DFT results

According to PBE0, beta-Na$_2$S$_2$ has a volume of 22.3 Å³/atom. Experiment gives Na2S2 (R-3m) a volume of 26.23 Å³/atom (diffraction). According to DFT (LDA), huebnerite MnWO4 has a volume of 10.6 Å³/atom. Experimentally, it has a volume of 11.50 Å³/atom (diffraction). According to OFR2, rock-salt MgS (No. 225) has a volume of 17.2 Å³/atom. In the lab, it shows a volume of 17.61 Å³/atom (diffraction). According to SCAN, zinc-blende ZnS has a volume of 19.4 Å³/atom. Experiment gives it a volume of 20.51 Å³/atom (diffraction). According to r²SCAN+rVV10, half-Heusler LuPtBi has a volume of 23.9 Å³/atom. At the BLYP level, NbS$_2$Cl$_2$ (No. 12) (remark: it relaxed far from the starting structure) shows a volume of 43.7 Å³/atom. In the lab, NbS2Cl2 (C2/m) shows a volume of 21.75 Å³/atom (diffraction). At the optB88-vdW level, LiGaO$_2$ (No. 33) shows a volume of 11.0 Å³/atom. In the lab, it shows a volume of 10.75 Å³/atom (diffraction). According to MS2, KGaSnSe4 (I222) has a volume of 31.8 Å³/atom. At the SCAN level, Ba$_2$B$_6$O$_9$(OH)$_4$ (No. 4) shows a volume of 9.9 Å³/atom. Experiment gives it a volume of 9.86 Å³/atom (296 K, diffraction). According to PBE+D3, Hf$_3$Ge$_2$ (No. 127) has a volume of 18.4 Å³/atom. At the revPBE level, brunogeierite (Fe$_2$GeO$_4$) shows a volume of 11.0 Å³/atom. Experiment gives it a volume of 10.63 Å³/atom (diffraction). At the PBE+D3 level, tetragonal LaOCl (P4/nmm) shows a volume of 19.3 Å³/atom. In the lab, it shows a volume of 19.47 Å³/atom (293 K, diffraction).